First-principles data

1. monoclinic Mg3SSe2 (space group Cc, No. 9), Te_{S}, sublattice concentration 1/6: SCAN calculated widest band gap in the vicinity of the Fermi level 3.122 eV, calculated ε(lowest unoccupied) − ε(highest occupied) 3.122 eV
2. wolframite-type O4ScTa: r2SCANh calculated widest band gap in the vicinity of the Fermi level 5.594 eV, calculated ε(lowest unoccupied) − ε(highest occupied) 5.594 eV
3. orthorhombic GeMg2O4 (space group Fddd, No. 70), neutral V_{Ge}, periodic cell with 28 atoms: TPSS calculated widest band gap in the vicinity of the Fermi level 1.767 eV, calculated ε(lowest unoccupied) − ε(highest occupied) 0.244 eV [observed: GeMg2O4 (spinel, Fd-3m): optical gap 5.1 eV (film, spectroscopic ellipsometry)]
4. K6CdTe4 (space group P63mc), neutral K vacancy (9-fold site), 44-atom cell: HSE06 calculated widest band gap in the vicinity of the Fermi level 2.217 eV, total magnetic moment per cell 1 μB, maximum local spin moment 0.099 μB [observed: undoped K6CdTe4 (P63mc): band gap 2.51 eV (powder, optical)]
5. orthorhombic Ge2HfO8Sn (space group Cmmm, No. 65): HISS calculated widest band gap in the vicinity of the Fermi level 5.059 eV, calculated ε(lowest unoccupied) − ε(highest occupied) 5.059 eV
6. NaCuCdS2 (space group P3m1), Al substituting for Cd, 1 in 9: HSE06 calculated widest band gap in the vicinity of the Fermi level 1.086 eV, calculated ε(lowest unoccupied) − ε(highest occupied) 0.000 eV
7. geikielite (MgO3Ti) (space group R-3, No. 148), Bi_{Mg}, sublattice concentration 1/8: r2SCAN calculated widest band gap in the vicinity of the Fermi level 2.546 eV, calculated ε(lowest unoccupied) − ε(highest occupied) 0.257 eV [observed: undoped MgO3Ti (geikielite, R-3): band gap 3.7 eV]
8. In3P2Sb (space group P21): HSE06 calculated widest band gap in the vicinity of the Fermi level 0.738 eV, calculated ε(lowest unoccupied) − ε(highest occupied) 0.738 eV
9. HgZn5S3Se3 (space group Pmm2): r2SCAN calculated widest band gap in the vicinity of the Fermi level 1.294 eV, calculated ε(lowest unoccupied) − ε(highest occupied) 1.294 eV
10. monoclinic FNaO4SZn (space group C2/c, No. 15), neutral V_{S}, periodic cell with 32 atoms: HISS calculated widest band gap in the vicinity of the Fermi level 3.663 eV, calculated ε(lowest unoccupied) − ε(highest occupied) 3.663 eV, total magnetic moment per cell 6 μB, maximum local spin moment 1.490 μB
11. hexagonal CFO3Tl3 (space group P63/m, No. 176), Ge_{C}, sublattice concentration 1/4: r2SCAN calculated widest band gap in the vicinity of the Fermi level 2.775 eV, calculated ε(lowest unoccupied) − ε(highest occupied) 2.775 eV
12. monoclinic GaInS2Se (space group Cm, No. 8): HSE06 calculated widest band gap in the vicinity of the Fermi level 1.335 eV, calculated ε(lowest unoccupied) − ε(highest occupied) 1.335 eV
13. orthorhombic ordered Sn0.5Si0.5O2 (space group Cmmm, No. 65), neutral F_{i}, periodic cell with 24 atoms: DD-r2SCANH calculated widest band gap in the vicinity of the Fermi level 4.954 eV, calculated ε(lowest unoccupied) − ε(highest occupied) 4.954 eV, total magnetic moment per cell 1 μB, maximum local spin moment 0.733 μB
14. orthorhombic Ga5InP6 (space group Pmm2, No. 25), Al_{Ga} (site 1 of 3), 5% Al doping: HSE06 calculated widest band gap in the vicinity of the Fermi level 2.160 eV, calculated ε(lowest unoccupied) − ε(highest occupied) 2.160 eV
15. monoclinic AlGaInP3 (space group Cc, No. 9), neutral P_{Al}, periodic cell with 36 atoms: r2SCAN calculated widest band gap in the vicinity of the Fermi level 0.847 eV, calculated ε(lowest unoccupied) − ε(highest occupied) 0.470 eV
16. monoclinic C2CaN2S2 (space group C2/c, No. 15), Y_{Ca}, 25% Y doping: HSE06 calculated widest band gap in the vicinity of the Fermi level 3.784 eV, calculated ε(lowest unoccupied) − ε(highest occupied) 0.000 eV